* Mn2Ti2CSi2 (I4/mmm): DFT-r2SCAN (remark: doubtful: the run may have ended in a false, metastable or unconverged electronic or spin state) G_Hill 44.62 GPa, Young's modulus (Voigt–Reuss–Hill average) 121.7 GPa, elastic stiffness coefficient c11 224.4 GPa, elastic stiffness coefficient c12 218.5 GPa
* C9H5N (P-1), +1.5% biaxial strain in the (001) plane: HSE06+D3(BJ) electron effective mass m* 1.90 mₑ
* Ga5BN5P (Cm): PET-MAD-S 1.6 (machine-learned potential) formation energy from the elements -0.39 eV atom⁻¹
* HfAg3NaTe4 (P-43m): PET-MAD-S 1.6 (machine-learned potential) bulk modulus B 29 GPa
* AgAuZnSiTe4 (I-4): CAM-B3LYP theoretical minimum direct band gap 2.931 eV
* CrZr8 (I4/mmm): DFT-HSE06 average volume per atom 22.0 Å3/atom
* AsS2 (P63/mmc): PET-MAD-S 1.6 (machine-learned potential) (remark: doubtful: it includes the strain energy of another functional's geometry) formation energy from the elements 0.34 eV atom⁻¹
* calcium silicon nitride (P4/nmm): AM05 (remark: doubtful: the gap is so narrow that the bands may be inverted) m_h* (harmonic average over directions) 0.805 mₑ
* Ir3FeV2 (Cmmm): DFT-PBEsol (remark: without LO-TO splitting) highest Γ-point phonon frequency 246 cm-1
* rhombohedral yttrium oxyfluoride: HSE06+D3(BJ) theoretical band gap E_g 6.60 eV; vs measured: band gap = 7.2 eV (powder)
* CmPd3 (Pm-3m): DFT-PBEsol average DOS within approximately ±0.4 eV of the Fermi level 0.647 states/eV per atom, largest local spin magnetic moment μ_spin 6.682 μB
* L12 Ni3Pt (Pm-3m), +2% (111) biaxial strain: MACE-MPA-0 (machine-learned potential) ΔE vs. the undeformed cell 11.58 meV atom⁻¹, ⟨σ_∥⟩ (tension positive) 7.219 GPa
* Ga2BaSe2Te2 (Cccm): DFT-HSE06 (remark: without LO-TO splitting) highest Γ-point phonon frequency 267 cm-1
* orthorhombic CaZrO3 (Pnma), +2.4% biaxial strain in the (010) plane: DFT-PBEsol theoretical band gap E_g 3.84 eV
* Lu3O8 (P-62m), using the U3O8 cell parameters: DFT-r2SCAN (remark: without LO-TO splitting) highest Γ-point phonon frequency 493 cm-1
* Sr3Sc2O5Te (P4/mmm): DFT-r2SCAN elastic stiffness coefficient c13 46.03 GPa, elastic stiffness coefficient c33 111.5 GPa, elastic stiffness coefficient c44 41.64 GPa, Poisson's ratio (Hill) 0.266, longitudinal wave speed c_L in a polycrystal 5.636 km s⁻¹, speed of sound (shear waves, polycrystal) 3.183 km s⁻¹